BaBiPO<sub>6</sub> in P312
functional: r²SCAN
elastic constant C<sub>33</sub>: 125.3 GPa
elastic constant C<sub>44</sub>: 36.09 GPa
ν<sub>H</sub>: 0.319
polycrystalline longitudinal elastic wave velocity v<sub>l</sub>: 5.184 km/s
transverse sound velocity v<sub>t</sub> of the polycrystalline aggregate: 2.672 km/s
Θ<sub>D</sub> (elastic): 364.1 K

C40 NbSi<sub>2</sub> in P6<sub>2</sub>22, biaxial ε<sub>∥</sub> = -1.5%, (10-10) plane
functional: DFT-LDA
mean density of states in a window of roughly ±0.2 eV centred on E<sub>F</sub>: 0.361 states/eV per atom

Y5P4Sb in R-3m, -4.5% biaxial strain in the (10-10) plane
functional: SCAN
mean density of states in a window of roughly ±0.2 eV centred on E<sub>F</sub>: 0.149 states/eV per atom

Sr<sub>2</sub>BiSbO<sub>6</sub> in R-3
functional: r²SCAN
electron effective mass m*: 0.47 m0

Mg<sub>3</sub>CuTi<sub>4</sub>N<sub>8</sub> in P1
functional: r²SCAN
volumetric mass density: 4.040 g/cm³
avg. NN distance r<sub>NN</sub>: 1.981 Å
cell length a: 4.210 Å
unit-cell edge length b: 6.078 Å
lattice constant c: 7.068 Å
mean distance d<sub>avg</sub> of the 4 nearest atoms from the Cu site: 2.082 Å

urea (CH4N2O) in P-421m, at 4 GPa
functional: GW (G₀W₀@HSE06)
computed electronic band gap: 8.48 eV
experiment: CH4N2O (P-421m) at ambient pressure: optical gap = 6.18 eV (optical data)

SbScO<sub>3</sub> in R3m
functional: HSE
computed electronic band gap: 4.70 eV

Hf<sub>4</sub>Pt<sub>4</sub>TlInSb<sub>2</sub> in I-4
functional: GGA-PBEsol
atomic volume: 21.0 Å³ per atom

Hf<sub>3</sub>TiBi<sub>2</sub>As<sub>2</sub> in P3m1
functional: optB88-vdW
atomic volume: 22.3 Å³ per atom

C<sub>5</sub>H<sub>4</sub>N<sub>2</sub>O<sub>2</sub> in P2<sub>1</sub>/m
functional: rVV10
atomic volume: 9.6 Å³ per atom
experiment: volume = 10.17 Å³/atom (293 K, diffraction)

Ca<sub>4</sub>HfPtO<sub>8</sub> in P2/m, biaxial ε<sub>∥</sub> = -1.5%, (010) plane
functional: GGA-PBEsol
median ħω of optical transitions: 7.535 eV
E(ε) − E(0): 5.278 meV/atom
average in-plane stress (tensile positive): -4.194 GPa

Ru5Co2Ni5 in C2/m
functional: HSE
remark: doubtful: it includes the strain energy of another functional's geometry
formation energy from the elements: 0.16 eV/atom

GaPbBi<sub>2</sub> in Fm-3m, lattice parameters set to GaSnBi<sub>2</sub> values
functional: r²SCAN
avg. NN distance r<sub>NN</sub>: 3.291 Å
mean distance d<sub>avg</sub> of the 8 nearest atoms from the Pb site: 3.291 Å

LiAgGa<sub>2</sub>Sn<sub>2</sub>Se<sub>8</sub> in Imm2
functional: AM05
remark: doubtful: it includes the strain energy of another functional's geometry
formation energy from the elements: -0.48 eV/atom

Pt8Li in I4/mmm
functional: HISS
atomic volume: 14.5 Å³ per atom

FeNi9Li2 in P4/mmm
functional: GGA-PBEsol
formation energy from the elements: 0.00 eV/atom

YAlO<sub>2</sub>S in P4mm, (001) biaxial strain, ε<sub>∥</sub> = -3.6%, ε<sub>⊥</sub> = 0
functional: HSE
computed smallest direct gap: 4.849 eV
median ħω of optical transitions: 9.803 eV
E(ε) − E(0): 48.60 meV/atom
average in-plane stress (tensile positive): -15.96 GPa

H<sub>4</sub>CrNBr<sub>3</sub> in P6<sub>3</sub>
functional: r²SCAN
highest spin moment of any atom: 3.801 μB

Mo<sub>5</sub>Al<sub>2</sub>C<sub>2</sub>N in R-3m, under an applied pressure of 15 GPa
functional: TASK
mean density of states in a window of roughly ±0.2 eV centred on E<sub>F</sub>: 0.783 states/eV per atom

Fe<sub>4</sub>Pt<sub>3</sub>Ni in Pmmm
functional: AM05
remark: doubtful: it includes the strain energy of another functional's geometry
formation energy from the elements: -0.15 eV/atom

MgSnH<sub>6</sub> in P312
functional: WC
atomic volume: 10.1 Å³ per atom

N in P4<sub>2</sub>/mnm
functional: r2SCAN+D3(BJ)
remark: doubtful
atomic volume: 19.1 Å³ per atom

Sc<sub>5</sub>SbBi<sub>4</sub> in Immm
functional: PET-OMat-S (machine-learned potential)
bulk modulus B<sub>0</sub>: 58 GPa

TiMn<sub>4</sub>Mo in F-43m
functional: GGA-PBEsol
polycrystalline longitudinal elastic wave velocity v<sub>l</sub>: 6.797 km/s
transverse sound velocity v<sub>t</sub> of the polycrystalline aggregate: 3.222 km/s
Θ<sub>D</sub> (elastic): 470.6 K

scheelite-type LuVO4 in I41/a
functional: GGA-PBEsol
hole conductivity effective mass (directional harmonic mean): 1.998 m0

Mg<sub>6</sub>MnAs<sub>2</sub> in P-62c
functional: GGA-PBEsol
remark: not the ground state
volumetric mass density: 3.246 g/cm³
avg. NN distance r<sub>NN</sub>: 2.805 Å
cell length a: 7.546 Å
lattice constant c: 7.275 Å

Cd<sub>4</sub>In<sub>2</sub>AsPN<sub>8</sub> in Pm
functional: PBEsol+D3(BJ)
remark: doubtful: the gap is so narrow that the bands may be crossed or inverted
computed electronic band gap: 0.12 eV

MgVBr6 in R-3, -1.5% biaxial strain in the (0001) plane
functional: GGA-PBEsol
atomic volume: 24.8 Å³ per atom

Cu<sub>6</sub>TaVTe<sub>8</sub> in P-4m2, biaxial ε<sub>∥</sub> = +3%, (110) plane
functional: r²SCAN
electron effective mass m*: 1.27 m0

CoCu<sub>6</sub>Al<sub>7</sub> in P2/m, biaxial ε<sub>∥</sub> = -0.75%, (001) plane
functional: HSE
remark: doubtful: the k-mesh, or the interpolation on it, may be too coarse
mean density of states in a window of roughly ±0.4 eV centred on E<sub>F</sub>: 0.180 states/eV per atom

PbCd<sub>2</sub>SeTe<sub>2</sub> in P3m1
functional: GGA-PBEsol
atomic volume: 35.4 Å³ per atom

Ga3AlSe2S2 in P3m1, -1.2% uniaxial strain along [1-100]
functional: r2SCAN+D3(BJ)
computed electronic band gap: 1.57 eV